DFT results

* tetragonal CaZnRuSi₂ (calcium zinc ruthenium silicide) (space group I4̄m2): DFT-r2SCAN density of states within about 0.2 eV of the Fermi level 0.477 states/eV per atom
* triclinic InB₄PSb₃As (space group P1): optB86b-vdW (remark: doubtful: it includes the strain energy of another functional's geometry) energy of formation 0.29 eV per atom
* orthorhombic Mg₂Zn₂S₃Te (space group Amm2): DFT-r2SCAN static permittivity 8.2
* BaPbO3 (space group R3m): DFT (LDA) volume 15.2 Å³ per atom [lab value: BaPbO3 (C2/m): volume 15.47 Å³/atom (diffraction)]
* orthorhombic BiSbIn₂O₆ (space group Pmn2₁): DFT (LDA) mean electron mass 0.57 electron masses
* orthorhombic ScInO₃ (scandium indium oxide) (space group Pna2₁): mBEEF energy of formation -2.75 eV per atom
* V3Cu (space group Cmmm): PET-OMAD-S (machine-learned potential) energy of formation 0.02 eV per atom
* ScInS3 (space group P21/m): HSE06+D3 lattice constant a 6.475 Å, lattice constant b 3.847 Å, lattice constant c 10.04 Å, density 3.438 g/cm³, mean distance to the nearest neighbour 2.462 Å, β of the conventional cell 98.82 °